DFT results

- C14 Mn2Hf [P6_3/mmc]: DFT (PBE) bulk modulus B_0 183 GPa
- MgAgAs-type NiLuSb: HSE06 hybrid DFT calculated direct band gap 1.53 eV, calculated band gap in the presence of spin-orbit coupling 0.31 eV
- α-Fe2O3 [R-3c], element: Fe: PBEsol+U+V (U and V by linear response) PBEsol+U+V max. site moment 3.83 μ_B
- MgI2 [R-3m]: HSE06 hybrid DFT calculated direct band gap 4.75 eV
- PbFCl-type CaHCl [P4/nmm]: r2SCAN+rVV10 formation energy from the elements -1.8 eV/atom [measured: formation enthalpy = -504.2 kJ/mol (at 298 K)]
- cubic perovskite MnTlCl3 [Pm-3m]: HSE06 hybrid DFT formation energy from the elements -1.4 eV/atom
- NaLi2Zn3P3 [R3m]: r2SCAN meta-GGA magnetic moment per atom 0.0 μB per atom
- monoclinic GdKSiS4 [P2_1]: r2SCAN meta-GGA mass density 3.33 g/cm3, energy above the convex hull of competing phases -45 meV/atom, cohesive energy 4.69 eV/atom
- La2Cu9Cd8 [R-3m]: r2SCAN meta-GGA calculated bandgap 0.0 eV
- monoclinic Al2MgH8 [C2/m]: r2SCAN+rVV10 formation energy from the elements -0.1 eV/atom [measured: Al2MgH8 (P-3m1): formation enthalpy = -23.1 kcal/mol]
- trigonal ThCoI6 [P-31c]: r2SCAN+U+rVV10 volume per atom 40 Å³ per atom
- hexagonal NiTiGe [P6_3/mmc]: r2SCAN meta-GGA magnetic moment per atom 0.2 μB per atom